SrCaVO4 (I4mm) / PET-OMat-S (machine-learned potential) / V/N: 13.2 Å^3/atom
CuNi₇ (Fm3̄m) / WC / electronic density of states near the Fermi level (within about 0.2 eV): 1.431 states/eV per atom / electron spin polarization in an energy window around EF: -74.06 % / largest local spin magnetic moment μ_spin: 0.623 μB
AgCoCuPd (P3m1), +2.4% biaxial strain in the (0001) plane, other dimensions held / GGA-PBEsol / magnetic moment: 0.50 μB per atom
mercury(II) sulfate (HgSO₄) (F4̄3m), at 2 GPa / HSE06@PBE / computed bandgap: 3.87 eV [experimental value: HgSO4 (Pmn21) at ambient pressure: band gap 4.13 eV (298 K, UV-Vis-NIR transmittance)]
Ag5CuSn2 (Pmm2) / PET-OMat-S (machine-learned potential) / lowest optical phonon frequency at Γ (imaginary shown as negative): 31.60 cm^-1
CoNa₂NiO₄ (P3̄m1), +1.6% biaxial strain in the (0001) plane / GGA-PBEsol / V/N: 9.8 Å^3/atom
F₆LiNiSr (P3̄1c) / r²SCAN / largest local spin magnetic moment μ_spin: 2.220 μB
BaCdFP (P4/nmm) / GGA-PBEsol / V/N: 21.7 Å^3/atom